LiSr2CuH6 in I4/m, non-spin-polarized
functional: r2SCAN+rVV10
cell volume per atom: 10.7 Å³ per atom

FrAlSiO4 in F-43m
functional: HSE
cell volume per atom: 16.9 Å³ per atom

LiMgSBr in P4/nmm
functional: r²SCAN
cell volume per atom: 19.0 Å³ per atom

Li4NH in I41/a
functional: r²SCAN
cell volume per atom: 9.6 Å³ per atom
expt.: volume 9.79 Å³/atom (293 K, diffraction)

KLiZnTe2 in I-4m2
functional: r²SCAN
cell volume per atom: 28.7 Å³ per atom

CsAu2Tl in R-3m
functional: r2SCAN+rVV10
cell volume per atom: 32.3 Å³ per atom

Nb2W2Al11 in C2/m
functional: GGA-PBE
cell volume per atom: 15.6 Å³ per atom

cubic cesium lead tribromide in Pm-3m
functional: r2SCAN+rVV10
cell volume per atom: 40.7 Å³ per atom
expt.: volume 40.45 Å³/atom (diffraction)

AgHg2SbF6 in R-3
functional: r2SCAN+rVV10
cell volume per atom: 15.5 Å³ per atom

LaThO2(IO4) in Pc
functional: r2SCAN+D4
cell volume per atom: 14.9 Å³ per atom

TlSe-type InGaSe2 in I4/mcm
functional: r2SCAN+rVV10
cell volume per atom: 25.3 Å³ per atom

Y4PtZn3 in Im-3m
functional: r²SCAN
cell volume per atom: 22.0 Å³ per atom